Computed values

Compound, Symmetry, Case, Theory, Remark, Result, expt.
Cd2CoSn, P6_3/mmc, -, MS-PBEl, doubtful: it includes the strain energy of another functional's geometry, formation energy per atom 0.10 eV per atom, -
C3H12GaN, R3m, -, rVV10, -, computed E_g (direct) 5.499 eV, -
V3B4, Immm, at 6 GPa, r2SCAN, -, maximum first-shell bond length around boron 1.746 angstrom; relative volume change -1.973 %, -
TaPtSi, Pnma, -0.75% equibiaxial strain in (001), r2SCAN, -, cell parameter a 6.386 angstrom; b 3.773 angstrom; c 7.456 angstrom; ρ_calc 14.94 g/cm3; nearest-neighbor distance averaged over all atoms 2.474 angstrom; shortest Pt–X distance (X in the first shell) 2.383 angstrom, "TaPtSi (Pnma): a = 6.399, b = 3.815, c = 7.367 Å (powder XRD, on the paper's own axes)"
AgZnIn2, R-3m, -, LDA, -, computed energy gap 0.00 eV, -
CO2 (carbon dioxide), Pa-3, at 0.5 GPa, r2SCAN+D3(BJ), doubtful, hole effective mass (harmonic mean over directions) 4.015 m_e, -
CoAuAgSn2, P3m1, FM ordering, LDA, doubtful: it includes the strain energy of another functional's geometry, formation energy per atom 0.09 eV per atom, -
Ca2RuAg3O6, C2/m, -, MACE-MPA-0 (machine-learned potential), -, lowest zone-center optical phonon frequency (negative if imaginary) 42.84 cm^-1, -
TaCr2Mo8, C2/m, -, r2SCAN, -, average Cr-site bond length (8 nearest neighbors) 2.671 angstrom, -
LuNbN2, P6_3/mmc, -, PET-OMAD-S (machine-learned potential), -, G_Hill 168.3 GPa; aggregate Young's modulus Y (VRH) 404.1 GPa; C11 442.4 GPa; C12 131.6 GPa; C13 98.65 GPa; C33 480.3 GPa, -
RbNa2VO4, I-42m, -, r2SCAN, -, effective mass of electrons 2.33 m_e, -
Xe (xenon), Fm-3m, at 4.5 GPa, HSE06+D3, -, cell volume per atom 42.0 Å3/atom, -
C16H24Cl2N2O4, P-1, -2% equibiaxial strain in (001), HISS, -, computed E_g (direct) 2.962 eV, -
GaCl3 (gallium chloride), P-1, -, HSE06+D3, -, computed E_g (direct) 5.835 eV; median energy of optical transitions 11.13 eV, -
Nb2GeO6, C2/c, -, r2SCAN, -, hole effective mass (harmonic mean over directions) 1.458 m_e, -
YbFe2Ge2, I4/mmm, without spin polarization, HSE06, -, computed energy gap 0.00 eV, "YbFe2Ge2 (I4/mmm): band gap 0 eV (a metal, no gap)"
CuCPS, R3m, R3m order with 55% unlike pairs, PBEsol, -, energy per atom referenced to the R3m-ordered phase with 40% unlike pairs -34.41 meV per atom, -
C2H6N10O2, P-1, "ε_biax = +2% in the (001) plane, all other strains zero", optB86b-vdW, doubtful, hole effective mass (harmonic mean over directions) 5.021 m_e, -
VAu, P4/mmm, -, PBEsol, not the ground state; doubtful, N(E) within ~0.2 eV of E_F 1.301 states/eV per atom; Fermi-surface average of v_F 3.426 10⁵ m/s, -
VRu2MoN4, P3m1, -, TASK, -, N(E) within ~0.2 eV of E_F 0.602 states/eV per atom, -
PdSnSe3, C2/m, -, vdW-DF, -, effective mass of electrons 0.31 m_e, -
MnCu3Fe6Al6, C2, -1% equibiaxial strain in (010), PBEsol, -, cell parameter a 4.877 angstrom; b 16.30 angstrom; c 4.877 angstrom; ρ_calc 6.770 g/cm3; nearest-neighbor distance averaged over all atoms 2.404 angstrom; shortest Cu–X distance (X in the first shell) 2.439 angstrom, -
MoClI3, P63mc, -, LDA, -, net magnetic moment μ 0.40 μB per atom, -
Sc5SeS4, Immm, -, r2SCAN+D3(BJ), -, formation energy per atom -2.16 eV per atom, -